Relaxed structures from a DFT study of interstitial Pd in InN (P63mc)

They can include metastable forms and reference structures, such as a clean host or a free molecule. Learned potentials proposed many of the starting structures, and made any amorphous part.

A periodic cell (In70N70Pd, charge +3, atomic moments summing to 0.9 μB), relaxed in r2SCAN:
141
Lattice="10.6423 6.1444 -5.7219 3.5474 12.2887 5.7219 12.4161 -3.0722 5.7219" pbc="T T T"
Pd 10.641 6.181 -4.813
N 9.003 5.194 -3.676
N 12.285 5.198 -3.667
N 10.642 8.214 -3.597
In 7.091 4.095 -2.902
In 10.644 3.993 -2.806
In 8.811 7.244 -2.807
In 12.474 7.249 -2.799
N 7.119 4.1 -0.752
N 10.645 4.092 -0.68
N 14.172 4.126 -0.75
N 17.754 4.091 -0.697
N 8.877 7.166 -0.68
N 12.422 7.178 -0.67
N 15.971 7.17 -0.698
N 10.649 10.229 -0.711
N 14.197 10.231 -0.699
N 12.404 13.292 -0.705
N 1.654 0.962 -0.564
N 21.395 4.034 -0.567
In 3.531 2.033 0.027
In 10.616 2.038 -0.003
In 7.088 2.051 -0.018
In 14.169 2.072 -0.038
In 5.327 5.099 -0.025
In 8.871 5.12 0.003
In 12.412 5.131 0.01
In 15.964 5.132 -0.018
In 19.518 5.101 0.03
In 7.077 8.171 -0.011
In 10.645 8.198 0.019
In 14.211 8.197 0.023
In 17.745 8.177 0.006
In 8.867 11.246 -0.018
In 12.429 11.243 -0.002
In 15.973 11.238 0.002
In 14.189 14.26 0.003
N 7.106 2.042 2.148
N 17.754 2.046 2.144
N 14.22 2.08 2.127
N 1.784 5.117 2.149
N 5.334 5.107 2.14
N 15.961 5.133 2.148
N 7.096 8.165 2.148
N 8.907 11.282 2.148
N 10.656 14.35 2.147
N 5.306 -1.01 2.151
N 3.572 2.065 2.176
N 10.618 2.062 2.153
N 8.859 5.115 2.155
N 12.409 5.127 2.167
N 19.483 5.134 2.182
N 10.643 8.192 2.177
N 14.194 8.192 2.185
N 17.734 8.195 2.173
N 21.272 8.192 2.161
N 12.427 11.251 2.161
N 15.963 11.255 2.169
N 19.489 11.273 2.166
N 14.18 14.294 2.166
N 17.697 14.362 2.152
In 15.96 1.026 2.848
In 12.423 1.097 2.769
In 10.632 4.107 2.848
In 14.191 4.12 2.842
In 5.328 7.147 2.845
In 8.873 7.155 2.849
In 7.157 10.21 2.772
In 19.483 13.316 2.85
In 17.74 16.397 2.82
In 5.342 1.037 2.864
In 8.87 1.021 2.863
In 3.565 4.115 2.862
In 7.098 4.086 2.857
In 17.71 4.096 2.851
In 12.42 7.173 2.87
In 15.966 7.173 2.873
In 19.494 7.185 2.875
In 23.058 7.239 2.865
In 10.661 10.237 2.862
In 14.196 10.236 2.876
In 17.729 10.236 2.871
In 21.257 10.249 2.853
In 8.865 13.321 2.852
In 12.402 13.28 2.863
In 15.959 13.284 2.87
N 12.422 1.254 4.938
N 22.903 13.21 4.944
N 8.89 0.991 5.034
N 15.949 0.994 5.017
N 7.101 4.073 5.023
N 10.629 4.131 5.01
N 14.208 4.143 5.005
N 17.73 4.07 5.012
N 5.328 7.143 5.016
N 8.887 7.145 5.012
N 12.424 7.176 5.044
N 19.505 7.151 5.044
N 7.252 10.147 4.95
N 3.551 10.172 4.995
N 10.683 10.243 5.03
N 17.725 10.238 5.046
N 21.237 10.215 5.022
N 8.841 13.318 5.02
N 12.398 13.297 5.029
N 15.946 13.313 5.041
N 19.469 13.303 5.019
N 15.974 7.181 5.051
N 14.206 10.241 5.052
In 5.492 11.054 5.517
In 24.662 14.124 5.507
In 12.413 -0.684 5.598
In 10.594 2.121 5.718
In 14.247 2.128 5.709
In 8.857 5.117 5.718
In 12.414 5.12 5.693
In 15.981 5.131 5.705
In 7.119 8.119 5.705
In 10.637 8.193 5.697
In 14.192 8.196 5.728
In 17.746 8.199 5.731
In 23.019 11.183 5.701
In 8.934 11.275 5.707
In 12.442 11.257 5.745
In 15.968 11.268 5.738
In 19.486 11.261 5.729
In 21.219 14.336 5.7
N 12.403 5.087 7.864
N 15.967 5.092 7.878
N 10.599 8.204 7.868
N 14.174 8.182 7.932
N 17.756 8.185 7.931
N 12.436 11.246 7.936
N 15.963 11.288 7.939
N 19.482 11.253 7.922
In 12.352 7.136 8.486
In 15.966 7.133 8.519
In 14.184 4.097 8.57
In 10.634 10.237 8.577
In 14.213 10.227 8.6
In 17.712 10.228 8.599

A periodic cell (In36N36Pd), relaxed in r2SCAN:
73
Lattice="10.6423 0 0 5.3212 9.2165 0 0 0 11.4437" pbc="T T T"
N 3.575 2.046 2.068
N 10.62 2.046 2.068
N 7.098 2.062 2.134
N 5.359 5.154 2.094
N 8.845 5.152 2.096
N 12.421 5.162 2.054
N 7.1 8.192 2.108
N 10.646 8.204 2.136
N 14.196 8.202 2.135
In 3.601 4.136 2.731
In 10.603 4.132 2.741
In 1.775 1.013 2.777
In 5.32 1.038 2.805
In 8.873 1.036 2.804
In 7.1 4.109 2.813
In 5.33 7.186 2.816
In 8.87 7.185 2.816
In 12.42 7.173 2.8
Pd 12.432 3.179 4.355
N 1.797 0.913 5.025
N 5.363 1.018 4.972
N 8.855 1.022 4.972
N 7.108 4.102 4.977
N 3.684 4.152 5.027
N 10.541 4.161 5.026
N 5.328 7.18 4.982
N 8.884 7.177 4.983
N 12.428 7.231 4.969
In 10.577 2.001 5.745
In 7.106 2.066 5.67
In 5.392 5.161 5.705
In 8.825 5.16 5.704
In 7.108 8.141 5.706
In 10.644 8.206 5.673
In 14.21 8.208 5.672
In 3.643 1.997 5.753
In 12.429 5.274 5.777
N 7.099 2.057 7.838
N 10.646 8.202 7.842
N 14.197 8.202 7.84
N 3.564 2.045 7.894
N 10.637 2.045 7.887
N 5.34 5.137 7.867
N 8.862 5.136 7.866
N 12.423 5.151 7.907
N 7.1 8.181 7.87
In 1.778 1.016 8.533
In 3.565 4.107 8.531
In 10.636 4.106 8.527
In 5.346 1.023 8.559
In 8.854 1.024 8.554
In 7.101 4.096 8.552
In 5.318 7.181 8.555
In 8.882 7.181 8.555
In 12.422 7.21 8.563
N 1.784 1.033 10.694
N 5.346 1.032 10.712
N 8.865 1.033 10.707
N 3.566 4.114 10.694
N 7.107 4.104 10.711
N 10.646 4.114 10.689
N 5.326 7.192 10.714
N 8.886 7.19 10.713
N 12.426 7.206 10.713
In 12.426 5.145 11.347
In 3.561 2.06 11.359
In 7.107 2.065 11.415
In 10.648 2.061 11.359
In 5.338 5.141 11.375
In 8.877 5.14 11.378
In 7.106 8.208 11.39
In 10.652 8.211 11.419
In 14.201 8.212 11.417

A periodic cell (In70N70Pd, charge +1, atomic moments summing to 0.9 μB), relaxed in r2SCAN with forces of up to 0.10 eV/Å left:
141
Lattice="10.6423 6.1444 -5.7219 3.5474 12.2887 5.7219 12.4161 -3.0722 5.7219" pbc="T T T"
N 8.872 5.13 -3.561
N 12.416 5.121 -3.565
N 10.652 8.199 -3.575
In 7.086 4.103 -2.916
In 10.642 4.097 -2.884
In 8.873 7.191 -2.905
In 12.41 7.167 -2.875
N 1.769 1.019 -0.71
N 7.068 4.112 -0.746
N 10.641 4.095 -0.696
N 14.189 4.098 -0.705
N 17.734 4.097 -0.711
N 8.869 7.244 -0.738
N 12.417 7.167 -0.705
N 15.964 7.167 -0.711
N 10.645 10.248 -0.713
N 14.19 10.234 -0.712
N 12.421 13.314 -0.697
In 7.037 2.006 -0.138
In 10.713 1.973 -0.118
In 8.845 5.229 -0.116
In 3.53 2.05 -0.023
In 14.212 2.052 -0.014
In 5.307 5.125 -0.023
In 12.417 5.121 -0.012
In 15.964 5.119 -0.012
In 19.506 5.093 0.009
In 7.077 8.218 -0.017
In 10.657 8.213 -0.013
In 14.189 8.193 -0.013
In 17.73 8.188 -0.004
In 8.868 11.264 -0.025
In 12.417 11.262 -0.027
In 15.938 11.273 0.008
In 14.191 14.342 -0.016
Pd 8.869 3.079 1.419
N 5.322 -1.028 2.148
N 3.546 2.049 2.148
N 17.729 2.057 2.142
N 5.274 5.147 2.148
N 8.867 11.257 2.145
N 12.421 11.252 2.138
N 17.747 14.343 2.149
N 7.081 2.031 2.177
N 10.702 1.988 2.174
N 14.198 2.05 2.154
N 1.762 5.126 2.156
N 12.451 5.142 2.156
N 15.97 5.123 2.154
N 19.503 5.121 2.165
N 8.85 5.218 2.175
N 7.074 8.214 2.151
N 10.651 8.205 2.154
N 14.196 8.196 2.153
N 17.731 8.19 2.157
N 21.281 8.192 2.16
N 15.96 11.259 2.164
N 19.508 11.262 2.161
N 10.637 14.335 2.151
N 14.2 14.337 2.159
In 15.972 1.022 2.843
In 3.52 4.095 2.845
In 5.306 7.194 2.848
In 19.506 7.172 2.843
In 23.053 7.171 2.844
In 17.737 10.235 2.843
In 21.281 10.239 2.849
In 7.087 10.256 2.844
In 10.646 10.254 2.843
In 8.853 13.305 2.808
In 12.418 13.3 2.799
In 15.983 13.307 2.819
In 19.51 13.308 2.846
In 17.732 16.383 2.848
In 8.882 0.884 2.946
In 5.285 1.002 2.853
In 12.469 0.978 2.859
In 14.211 4.095 2.852
In 17.735 4.096 2.853
In 6.985 4.178 2.946
In 10.736 4.155 2.939
In 8.858 7.247 2.861
In 12.425 7.19 2.852
In 15.962 7.167 2.851
In 14.189 10.239 2.85
N 10.641 -2.05 5.018
N 12.422 1.02 5.02
N 15.956 1.022 5.013
N 14.19 4.096 5.019
N 17.735 4.1 5.021
N 5.321 7.167 5.018
N 8.868 7.176 5.023
N 12.417 7.166 5.019
N 15.963 7.166 5.017
N 19.508 7.18 5.009
N 3.55 10.242 5.018
N 7.088 10.238 5.013
N 10.638 10.231 5.013
N 14.194 10.231 5.018
N 17.745 10.232 5.009
N 21.285 10.24 5.017
N 8.824 13.285 4.984
N 12.417 13.27 4.965
N 16.024 13.277 4.987
N 19.518 13.311 5.012
N 23.062 13.315 5.026
N 8.871 1.009 5.071
N 7.085 4.104 5.069
N 10.654 4.102 5.067
In 12.417 -1.029 5.703
In 10.655 2.041 5.72
In 14.189 2.052 5.711
In 8.87 5.135 5.72
In 12.438 5.133 5.739
In 15.961 5.123 5.711
In 7.091 8.196 5.705
In 10.646 8.189 5.713
In 14.192 8.187 5.71
In 17.735 8.192 5.704
In 8.862 11.246 5.699
In 12.415 11.245 5.697
In 15.975 11.238 5.704
In 5.32 11.265 5.706
In 19.509 11.265 5.697
In 23.056 11.264 5.699
In 21.283 14.337 5.699
In 24.837 14.335 5.708
N 12.416 5.12 7.898
N 15.951 5.126 7.878
N 10.642 8.178 7.879
N 14.188 8.177 7.877
N 17.731 8.19 7.873
N 12.417 11.207 7.867
N 15.969 11.239 7.872
N 19.502 11.269 7.867
In 14.189 4.097 8.578
In 12.416 7.167 8.579
In 15.963 7.168 8.569
In 10.629 10.216 8.567
In 14.204 10.212 8.57
In 17.744 10.229 8.565

A periodic cell (In70N70Pd, charge +1, atomic moments summing to 0.8 μB), relaxed in r2SCAN with forces of up to 0.17 eV/Å left:
141
Lattice="10.6423 6.1444 -5.7219 3.5474 12.2887 5.7219 12.4161 -3.0722 5.7219" pbc="T T T"
N 12.42 5.124 -3.556
N 10.65 8.201 -3.555
N 8.898 5.128 -3.49
In 7.089 4.105 -2.889
In 12.417 7.17 -2.859
In 10.676 4.078 -2.827
In 8.883 7.193 -2.841
N 1.787 1.028 -0.697
N 7.09 4.105 -0.721
N 10.646 4.095 -0.673
N 14.183 4.096 -0.702
N 17.726 4.201 -0.717
N 8.872 7.179 -0.684
N 12.416 7.173 -0.693
N 15.968 7.189 -0.709
N 10.643 10.244 -0.694
N 14.206 10.233 -0.708
N 12.451 13.272 -0.705
In 3.557 2.042 0.016
In 10.602 2.044 -0.005
In 7.087 2.061 -0.016
In 14.061 2.051 -0.012
In 5.326 5.128 -0.008
In 8.861 5.126 -0.02
In 12.41 5.133 0
In 15.914 5.175 -0.005
In 7.102 8.207 0.002
In 10.645 8.199 0.001
In 14.188 8.2 -0.014
In 17.738 8.216 -0.013
In 12.434 11.238 -0.014
In 8.874 11.271 -0.006
In 15.971 11.266 -0.022
In 14.206 14.318 -0.017
In 19.549 5.243 0.077
In 17.276 2.125 0.223
N 5.314 -1.017 2.146
N 8.864 5.121 2.145
N 15.967 11.266 2.146
N 3.548 2.043 2.176
N 10.634 2.047 2.159
N 14.178 2.046 2.154
N 7.094 2.053 2.153
N 1.776 5.117 2.175
N 5.324 5.124 2.158
N 12.421 5.12 2.165
N 15.967 5.123 2.152
N 19.516 5.141 2.213
N 7.094 8.201 2.164
N 10.643 8.197 2.167
N 14.194 8.196 2.154
N 17.742 8.198 2.154
N 21.287 8.195 2.162
N 8.873 11.279 2.159
N 12.418 11.272 2.153
N 19.511 11.266 2.155
N 10.635 14.348 2.155
N 14.184 14.344 2.151
N 17.729 14.34 2.153
N 17.665 2.055 2.286
In 5.327 1.027 2.844
In 8.862 1.024 2.845
In 3.554 4.096 2.846
In 7.096 4.101 2.845
In 10.633 4.098 2.831
In 14.194 4.094 2.844
In 5.323 7.172 2.846
In 8.864 7.166 2.835
In 12.42 7.172 2.841
In 15.969 7.178 2.84
In 7.103 10.246 2.844
In 14.193 10.249 2.833
In 17.735 10.246 2.843
In 21.285 10.246 2.838
In 10.646 10.25 2.838
In 12.415 13.317 2.845
In 15.956 13.309 2.83
In 19.508 13.316 2.822
In 17.742 16.383 2.845
In 12.398 1.026 2.856
In 15.89 0.987 2.942
In 17.735 4.137 2.899
In 19.513 7.203 2.879
In 23.059 7.177 2.862
In 8.864 13.321 2.855
Pd 22.861 15.017 4.732
N 23.382 13.096 4.855
N 10.694 -1.99 5.025
N 8.88 1.074 5.014
N 12.428 1.059 5.021
N 7.1 4.105 5.012
N 10.635 4.107 4.995
N 14.213 4.097 5.004
N 17.742 4.111 5.05
N 5.333 7.165 5.014
N 8.859 7.162 4.998
N 12.427 7.168 5.012
N 15.979 7.164 5.002
N 19.516 7.183 5.038
N 3.65 10.22 5.008
N 7.132 10.236 5.012
N 10.654 10.248 5.006
N 17.726 10.232 5.012
N 14.191 10.251 4.998
N 21.28 10.255 5.013
N 8.867 13.321 5.02
N 12.392 13.317 5.008
N 15.896 13.298 4.997
N 19.36 13.275 4.996
N 15.954 1.021 5.081
In 10.632 8.192 5.649
In 12.468 -0.972 5.723
In 10.657 2.08 5.714
In 14.192 2.072 5.738
In 8.87 5.126 5.702
In 12.423 5.104 5.65
In 15.963 5.132 5.722
In 7.101 8.192 5.701
In 14.21 8.204 5.66
In 17.734 8.192 5.716
In 19.488 11.236 5.72
In 23.09 11.174 5.725
In 5.395 11.272 5.719
In 8.889 11.272 5.696
In 12.423 11.27 5.692
In 15.958 11.26 5.703
In 25.092 14.358 5.842
N 12.421 5.06 7.813
N 10.623 8.176 7.812
N 14.223 8.202 7.82
N 15.962 5.124 7.888
N 17.744 8.194 7.882
N 12.423 11.273 7.863
N 15.971 11.273 7.874
N 19.503 11.267 7.887
In 12.437 7.114 8.378
In 10.634 10.24 8.5
In 14.2 10.242 8.547
In 14.195 4.092 8.574
In 15.966 7.174 8.56
In 17.73 10.233 8.576

A periodic cell (In36N36Pd, charge +1, atomic moments summing to 0.8 μB), relaxed in r2SCAN with forces of up to 0.13 eV/Å left:
73
Lattice="10.6423 0 0 5.3212 9.2165 0 0 0 11.4437" pbc="T T T"
In 10.623 2.071 0.049
In 8.859 5.125 0.049
In 12.404 5.135 0.033
In 5.299 5.156 0.037
In 7.074 8.203 0.004
In 14.189 8.19 0.04
In 5.061 0.885 1.83
N 3.353 2.125 1.954
N 7.06 2.053 2.043
N 10.599 8.009 1.955
N 10.593 2.057 2.209
N 5.3 5.129 2.199
N 8.84 5.106 2.208
N 12.412 5.131 2.193
N 7.079 8.203 2.176
N 14.165 8.202 2.201
In 1.734 1.036 2.856
In 8.818 1.035 2.862
In 3.541 4.073 2.86
In 7.064 4.09 2.856
In 10.635 4.11 2.865
In 5.298 7.179 2.866
In 8.841 7.161 2.857
In 12.378 7.193 2.858
Pd 6.138 1.576 3.944
N 1.826 1.06 5.024
N 3.561 4.115 5.034
N 10.66 4.127 5.024
N 5.334 7.194 5.025
N 8.905 7.224 5.027
N 12.418 7.207 5.032
N 8.885 1.078 5.069
N 7.129 4.104 5.072
N 5.428 1.111 5.748
In 10.698 2.091 5.704
In 5.339 5.146 5.712
In 8.914 5.175 5.706
In 12.427 5.152 5.692
In 7.105 8.221 5.699
In 14.204 8.226 5.709
In 3.548 2.105 5.807
In 10.671 8.201 5.804
In 7.347 2.201 6.128
N 10.623 2.078 7.866
N 5.323 5.147 7.876
N 8.866 5.121 7.867
N 12.393 5.13 7.854
N 7.07 8.201 7.857
N 14.196 8.211 7.874
N 3.499 2.088 8.008
N 10.633 8.165 8.007
N 7.152 2.099 8.231
In 1.718 1.016 8.549
In 5.3 1.034 8.537
In 8.814 7.159 8.549
In 10.635 4.113 8.588
In 3.534 4.171 8.554
In 5.311 7.184 8.587
In 12.454 7.154 8.554
In 8.95 0.99 8.665
In 7.088 4.211 8.661
N 1.675 1.003 10.703
N 3.537 4.195 10.707
N 8.783 7.126 10.703
N 12.477 7.142 10.708
N 8.89 1.008 10.806
N 10.63 4.112 10.765
N 7.073 4.159 10.802
N 5.308 7.184 10.756
N 5.255 1.007 10.875
In 3.384 2.151 11.197
In 10.63 8.029 11.198
In 7.124 2.091 11.281

A periodic cell (In36N36Pd, charge +2, atomic moments summing to 1.7 μB), relaxed in r2SCAN with forces of up to 0.14 eV/Å left:
73
Lattice="10.6423 0 0 5.3212 9.2165 0 0 0 11.4437" pbc="T T T"
In 3.502 2.042 0.011
In 10.676 2.046 0.015
In 12.404 5.05 0.011
In 5.304 5.094 0.008
In 8.85 5.096 0.004
In 7.081 8.16 0.006
In 7.082 2.193 0.147
In 10.487 8.08 0.141
In 14.321 8.077 0.148
N 3.53 2.019 2.158
N 7.075 2.036 2.249
N 10.622 2.021 2.162
N 5.303 5.095 2.167
N 8.843 5.093 2.162
N 12.397 5.1 2.159
N 7.072 8.158 2.164
N 10.61 8.157 2.248
N 14.182 8.159 2.249
In 1.755 0.984 2.853
In 5.287 1.003 2.893
In 8.862 1.005 2.896
In 3.533 4.072 2.853
In 7.072 4.106 2.909
In 10.613 4.077 2.852
In 5.33 7.123 2.91
In 8.817 7.123 2.904
In 12.394 7.126 2.898
N 1.763 0.99 5.009
N 3.538 4.075 5.01
N 10.623 4.08 5.008
N 5.301 1.005 5.051
N 8.864 1.006 5.054
N 7.08 4.087 5.057
N 5.315 7.14 5.058
N 8.842 7.138 5.052
N 12.402 7.139 5.055
In 3.515 2.035 5.688
In 7.08 2.035 5.697
In 10.653 2.039 5.681
In 5.299 5.095 5.734
In 8.86 5.095 5.734
In 12.403 5.075 5.689
In 7.08 8.174 5.733
In 10.617 8.164 5.695
In 14.182 8.167 5.7
N 3.485 2.043 7.857
N 7.075 2.032 7.877
N 10.678 2.048 7.851
N 12.4 5.035 7.858
N 5.299 5.089 7.898
N 8.851 5.086 7.899
N 7.074 8.162 7.898
N 10.609 8.152 7.872
N 14.176 8.158 7.885
In 5.232 1.029 8.438
In 8.93 1.044 8.424
In 12.388 7.053 8.443
In 1.758 0.984 8.567
In 3.536 4.067 8.573
In 7.074 4.073 8.566
In 10.617 4.071 8.57
In 5.305 7.134 8.567
In 8.842 7.133 8.567
Pd 12.425 9.201 10.09
N 1.764 0.986 10.739
N 5.298 0.988 10.737
N 8.878 1.011 10.735
N 3.537 4.069 10.744
N 7.076 4.108 10.735
N 10.622 4.074 10.742
N 5.339 7.12 10.734
N 8.82 7.121 10.735
N 12.391 7.136 10.746

A periodic cell (In70N70Pd, charge +2, atomic moments summing to 1.7 μB), relaxed in r2SCAN with forces of up to 0.15 eV/Å left:
141
Lattice="10.6423 6.1444 -5.7219 3.5474 12.2887 5.7219 12.4161 -3.0722 5.7219" pbc="T T T"
N 12.411 5.122 -3.554
N 10.641 8.192 -3.554
N 8.878 5.113 -3.494
In 7.087 4.083 -2.851
In 12.418 7.164 -2.853
In 10.67 4.076 -2.828
In 8.878 7.176 -2.842
N 1.768 1.016 -0.696
N 7.091 4.091 -0.696
N 10.65 4.089 -0.675
N 14.2 4.093 -0.7
N 17.739 4.089 -0.721
N 8.87 7.169 -0.686
N 12.42 7.167 -0.687
N 15.971 7.167 -0.697
N 10.643 10.242 -0.688
N 14.197 10.242 -0.693
N 12.421 13.316 -0.697
In 3.548 2.046 0.008
In 7.091 2.045 -0.004
In 10.633 2.038 -0.003
In 14.16 2.049 -0.006
In 5.317 5.118 -0.006
In 8.865 5.117 -0.009
In 12.417 5.123 0.005
In 15.928 5.145 0.004
In 7.09 8.19 -0.008
In 10.644 8.193 0.004
In 14.187 8.199 -0.001
In 17.727 8.22 -0.004
In 8.87 11.26 0.003
In 12.422 11.255 -0.001
In 15.97 11.267 -0.009
In 14.209 14.312 -0.005
In 19.512 5.282 0.12
N 5.264 -0.985 2.121
N 10.639 2.046 2.163
N 17.714 2.037 2.219
N 3.539 2.05 2.172
N 7.092 2.05 2.164
N 14.188 2.053 2.16
N 1.772 5.109 2.172
N 5.319 5.12 2.16
N 8.865 5.121 2.156
N 12.419 5.12 2.171
N 15.967 5.122 2.155
N 19.508 5.134 2.229
N 7.091 8.19 2.157
N 10.643 8.194 2.172
N 14.193 8.195 2.17
N 17.736 8.195 2.162
N 21.282 8.186 2.167
N 8.867 11.268 2.168
N 12.419 11.267 2.169
N 15.968 11.269 2.163
N 19.515 11.264 2.154
N 10.642 14.338 2.15
N 14.191 14.338 2.159
N 17.739 14.342 2.154
In 8.865 1.035 2.848
In 7.094 4.101 2.849
In 10.635 4.098 2.839
In 5.323 7.166 2.849
In 8.864 7.167 2.843
In 12.418 7.17 2.85
In 7.09 10.235 2.838
In 10.643 10.243 2.849
In 14.197 10.245 2.849
In 17.74 10.245 2.841
In 21.272 10.23 2.849
In 8.866 13.315 2.849
In 12.422 13.315 2.849
In 15.968 13.316 2.841
In 19.501 13.308 2.839
In 5.315 1.045 2.855
In 12.415 1.048 2.856
In 15.925 1.002 2.888
In 3.551 4.097 2.859
In 14.192 4.095 2.851
In 17.723 4.098 2.873
In 15.966 7.174 2.852
In 19.505 7.203 2.894
In 23.055 7.172 2.868
In 17.726 16.381 2.851
Pd 23.077 15.359 4.302
N 10.655 -2.041 5.007
N 12.407 1.02 5.025
N 15.953 1.016 5.041
N 8.87 1.074 5.016
N 7.098 4.104 5.02
N 10.639 4.098 5.007
N 14.199 4.08 5.015
N 17.73 4.094 5.029
N 5.332 7.165 5.02
N 8.866 7.166 5.012
N 12.419 7.164 5.027
N 15.958 7.159 5.02
N 19.505 7.177 5.048
N 3.595 10.213 5.015
N 7.097 10.236 5.007
N 10.641 10.244 5.026
N 14.201 10.247 5.028
N 17.739 10.225 5.008
N 21.285 10.246 5.019
N 8.862 13.326 5.014
N 12.409 13.318 5.014
N 15.953 13.322 5.008
N 19.457 13.28 5.009
N 23.052 13.304 5.001
In 12.461 -0.999 5.738
In 14.189 2.047 5.73
In 10.653 2.074 5.722
In 8.871 5.124 5.705
In 12.421 5.1 5.666
In 15.958 5.117 5.72
In 7.1 8.194 5.705
In 10.635 8.189 5.675
In 14.192 8.194 5.682
In 17.721 8.19 5.72
In 19.495 11.237 5.715
In 23.061 11.212 5.724
In 5.35 11.261 5.723
In 8.855 11.277 5.668
In 12.418 11.272 5.678
In 15.987 11.28 5.671
In 21.141 14.25 5.83
In 24.974 14.251 5.843
N 12.419 5.045 7.841
N 16.034 11.307 7.845
N 15.961 5.117 7.887
N 10.628 8.185 7.862
N 14.2 8.19 7.873
N 17.73 8.192 7.885
N 12.42 11.285 7.865
N 19.512 11.261 7.88
In 12.412 7.066 8.422
In 10.561 10.289 8.424
In 14.281 10.3 8.422
In 14.204 4.078 8.577
In 15.968 7.161 8.571
In 17.754 10.229 8.578

A periodic cell (In36N36Pd, charge +3, atomic moments summing to 0.9 μB), relaxed in r2SCAN with forces of up to 0.15 eV/Å left:
73
Lattice="10.6423 0 0 5.3212 9.2165 0 0 0 11.4437" pbc="T T T"
In 3.499 2.045 0.008
In 10.677 2.047 0.008
In 12.405 5.042 0.007
In 5.303 5.096 0.003
In 8.851 5.098 0.003
In 7.082 8.158 0.004
In 7.08 2.218 0.166
In 10.466 8.07 0.17
In 14.343 8.065 0.172
N 10.617 2.017 2.147
N 3.529 2.018 2.151
N 5.299 5.098 2.16
N 8.842 5.096 2.159
N 12.393 5.098 2.151
N 7.073 8.158 2.161
N 7.072 2.041 2.259
N 10.61 8.161 2.261
N 14.181 8.157 2.261
In 1.752 0.983 2.848
In 3.532 4.072 2.848
In 10.608 4.073 2.848
In 5.283 1.008 2.906
In 8.86 1.006 2.899
In 7.069 4.115 2.911
In 5.334 7.12 2.917
In 8.813 7.121 2.91
In 12.392 7.12 2.906
N 1.761 0.992 5.004
N 3.539 4.076 5.004
N 10.622 4.075 5.004
N 5.302 1.008 5.06
N 8.863 1.007 5.051
N 7.08 4.094 5.054
N 5.32 7.14 5.06
N 8.848 7.14 5.055
N 12.405 7.136 5.06
In 3.514 2.039 5.689
In 7.086 2.044 5.693
In 10.653 2.036 5.688
In 5.299 5.095 5.735
In 8.863 5.097 5.733
In 12.404 5.07 5.687
In 7.085 8.177 5.734
In 10.623 8.166 5.697
In 14.188 8.169 5.697
N 3.487 2.039 7.858
N 7.077 2.042 7.868
N 10.665 2.038 7.859
N 12.399 5.032 7.856
N 5.297 5.089 7.898
N 8.854 5.091 7.896
N 7.078 8.161 7.896
N 10.621 8.158 7.879
N 14.181 8.157 7.878
In 5.248 1.034 8.425
In 8.906 1.033 8.424
In 12.4 7.057 8.422
In 1.757 0.981 8.561
In 3.536 4.064 8.569
In 7.076 4.077 8.559
In 10.615 4.067 8.563
In 5.308 7.135 8.558
In 8.849 7.138 8.56
Pd 12.408 9.176 10.172
N 1.762 0.983 10.735
N 5.321 1 10.72
N 8.833 0.996 10.733
N 3.537 4.067 10.74
N 7.077 4.114 10.729
N 10.617 4.069 10.737
N 5.341 7.122 10.727
N 8.823 7.122 10.73
N 12.405 7.137 10.727

A periodic cell (In36N36Pd, charge +2, atomic moments summing to 1.7 μB), relaxed in r2SCAN with forces of up to 0.12 eV/Å left:
73
Lattice="10.6423 0 0 5.3212 9.2165 0 0 0 11.4437" pbc="T T T"
In 5.324 5.142 0.008
In 8.863 5.146 0.008
In 12.416 5.112 0.002
In 7.096 8.201 0.01
In 7.095 2.16 0.086
In 10.562 8.16 0.089
In 14.269 8.16 0.089
N 3.552 2.057 2.15
N 10.63 2.058 2.147
N 7.092 2.073 2.221
N 5.325 5.142 2.168
N 8.857 5.145 2.168
N 12.412 5.143 2.154
N 7.093 8.197 2.17
N 10.635 8.205 2.22
N 14.193 8.204 2.221
In 1.768 1.029 2.828
In 3.556 4.115 2.829
In 10.625 4.115 2.828
In 5.314 1.042 2.879
In 8.869 1.042 2.881
In 7.092 4.133 2.888
In 5.333 7.176 2.892
In 8.853 7.179 2.896
In 12.412 7.179 2.882
N 1.775 1.028 4.986
N 3.566 4.123 4.988
N 10.628 4.122 4.986
N 5.321 1.047 5.053
N 8.873 1.046 5.056
N 7.098 4.126 5.052
N 5.325 7.19 5.057
N 8.875 7.192 5.06
N 12.418 7.18 5.056
In 3.522 2.082 5.64
In 10.672 2.083 5.642
In 12.418 5.103 5.638
In 7.096 2.079 5.702
In 5.321 5.142 5.726
In 8.876 5.143 5.725
In 7.099 8.217 5.724
In 10.649 8.216 5.717
In 14.192 8.211 5.71
N 3.451 2.116 7.811
N 10.725 2.112 7.813
N 12.414 5.013 7.807
N 7.091 2.07 7.905
N 5.316 5.14 7.895
N 8.869 5.143 7.894
N 7.093 8.208 7.892
N 10.665 8.221 7.931
N 14.172 8.215 7.921
In 5.169 1.147 8.426
In 9.009 1.135 8.424
In 12.419 6.983 8.425
In 1.768 1.025 8.575
In 3.559 4.116 8.579
In 7.093 4.132 8.59
In 10.623 4.115 8.576
In 5.326 7.184 8.591
In 8.865 7.188 8.588
Pd 7.09 -0.001 9.69
N 1.775 1.033 10.74
N 5.346 1.027 10.727
N 8.844 1.028 10.725
N 3.55 4.112 10.743
N 10.636 4.114 10.741
N 8.851 7.177 10.747
N 12.416 7.201 10.731
N 7.095 4.138 10.751
N 5.34 7.176 10.75
In 3.535 2.071 11.442
In 10.657 2.071 11.439
